| formula | symmetry | system | theory | remark | result | expt. |
|---|---|---|---|---|---|---|
| CuPt-ordered Ga₂PAs | No. 160 | under 1.5 GPa pressure | DFT-r2SCAN | - | hole conductivity effective mass (directional harmonic mean) 0.182 m_e | - |
| Ag3TeSe4 | Pm-3m | C2/m order with 50% unlike pairs | PET-OMAD-S (machine-learned potential) | - | heat of formation -0.02 eV atom⁻¹ | - |
| C₄H₉NSe₃ | No. 19 | - | r2SCAN+D3(BJ) | - | heat of formation -0.03 eV atom⁻¹ | - |
| PtNi9 | P-6m2 | spins ferromagnetic | DFT-PBEsol | - | cell volume per atom 11.1 Å³/atom | - |
| Mo₅Ti₃ | No. 123 | - | DFT-r2SCAN | - | mean density of states in a window of roughly ±0.2 eV centred on EF 1.067 states/eV per atom; relative total energy (Cmmm phase taken as zero) -51.00 meV atom⁻¹ | - |
| Ga₄MgBa | No. 191 | - | DFT-r2SCAN | - | heat of formation -0.38 eV atom⁻¹ | - |
| Sn₂Se₃Te | No. 187 | - | r2SCAN+rVV10 | - | ρ_calc 6.365 g/cm^3; mean nearest-neighbor separation 2.866 Å; unit cell dimension a 3.892 Å; cell length c 23.94 Å; Sn-site bond length averaged over the 6 nearest neighbours 2.873 Å | - |
| Zr4AuIn3 | P4/mmm | - | SevenNet-0 (machine-learned potential) | - | heat of formation -0.37 eV atom⁻¹ | - |
| CsIF | No. 139 | - | WC | - | lowest optical-branch frequency at the BZ center (negative for an imaginary mode) 35.97 1/cm | - |
| CdBe2ZnS4 | P3m1 | - | DFT-HSE06 | - | calculated energy gap 2.99 eV | - |
| tolbachite (CuCl₂) | - | - | DFT (LDA) | - | maximum site-projected spin moment 0.454 μ_B | ordered moment 0.5 μB (monoclinic layered, for Cu, 2 K, neutron powder diffraction) |
| Pt₅TiP | No. 123 | +3% isotropic strain within the (001) plane | DFT-PBEsol | - | calculated energy gap 0.00 eV | - |
| NiPt₃Co₄ | No. 71 | - | SevenNet-l3i5 (machine-learned potential) | - | heat of formation -0.13 eV atom⁻¹ | - |
| RuSn₂ZrBa₄O₁₂ | No. 166 | - | DFT-HSE06 | - | net magnetic moment μ 0.10 μ_B/atom | - |
| Sn₃InZn₄La₄ | No. 6 | - | PET-OMat-S (machine-learned potential) | - | lowest optical-branch frequency at the BZ center (negative for an imaginary mode) 58.57 1/cm | - |
| HgNiF₆ | No. 148 | - | AM05 | doubtful: it includes the strain energy of another functional's geometry | heat of formation -1.36 eV atom⁻¹ | - |
| Ga₂TeS | No. 164 | P-3m1 atomic arrangement with 17% mixed pairs | vdW-DF3-opt1 | doubtful: it includes the strain energy of another functional's geometry | heat of formation -0.45 eV atom⁻¹ | - |
| VCsAs₂O₇ | No. 5 | - | LAK | - | calculated energy gap 1.26 eV | - |
| Zn₂Rh₄TiGe | No. 123 | - | DFT (LDA) | doubtful: it includes the strain energy of another functional's geometry | heat of formation -0.67 eV atom⁻¹ | - |
| NiPd3 | P4/nmm | - | PET-OMat-S (machine-learned potential) | - | elastic stiffness c44 76.32 GPa; Poisson's ratio (Voigt–Reuss–Hill average) 0.363; aggregate compressional wave velocity VP 4.609 km s⁻¹; transverse acoustic velocity vT in polycrystalline form 2.136 km s⁻¹; elastic Debye temperature θD 295.7 K | - |
| CsCuF4 | P4/mmm | - | DFT (LDA) | - | cell volume per atom 14.7 Å³/atom | - |
| LuSe₂ | No. 59 | uniaxial strain ∥ [100]: +3% | DFT-HSE06 | doubtful: the cells may differ in a second way, such as a distortion that only some of them made, so their differences needn't come from the stated change | calculated energy gap 0.46 eV | - |
| SnPt₄Sr | No. 216 | cell parameters taken from SrAu₄Sn | AM05 | - | mean density of states in a window of roughly ±0.2 eV centred on EF 0.603 states/eV per atom | - |
| Al₄N₃As | No. 8 | - | vdW-DF2 | - | mean density of states in a window of roughly ±0.2 eV centred on EF 0.031 states/eV per atom | - |
| NaDySSe | R3m | - | DFT-PBEsol | - | ρ_calc 5.251 g/cm^3; mean nearest-neighbor separation 2.803 Å; unit cell dimension a 4.007 Å; cell length c 20.23 Å; Dy-site bond length averaged over the 6 nearest neighbours 2.781 Å | - |
| Al₂Si₂O₇ | No. 227 | - | DFT-PBEsol | - | conduction-band effective mass 0.37 m_e | - |
| InSb | No. 53 | - | SevenNet-0 (machine-learned potential) | - | cell volume per atom 29.1 Å³/atom | InSb (F-43m): volume 34.12 Å³/atom (diffraction) |
| Ag₂Pt₅Zr | No. 139 | - | DFT-HSE06 | - | mean density of states in a window of roughly ±0.2 eV centred on EF 0.442 states/eV per atom; Voigt–Reuss–Hill shear modulus 66.67 GPa; Hill-averaged Young's modulus 178.5 GPa; elastic stiffness c11 258.0 GPa; elastic stiffness c12 140.1 GPa; elastic stiffness c13 161.4 GPa | - |
| AlAgPtRh | No. 216 | - | PBEsol+SOC | - | mean density of states in a window of roughly ±0.2 eV centred on EF 0.680 states/eV per atom | - |
| Cr₂GdGe₂ | No. 139 | cell parameters taken from NpCr₂Ge₂ | DFT-HSE06 | - | calculated energy gap 0.00 eV | - |
| B₆AlPSb₆ | No. 44 | - | SevenNet-0 (machine-learned potential) | - | elastic Debye temperature θD 324.1 K | - |
| BiCu₆SbSe₈ | No. 38 | +3.6% isotropic strain within the (001) plane | PET-MAD-S 1.6 (machine-learned potential) | - | cell volume per atom 23.5 Å³/atom | - |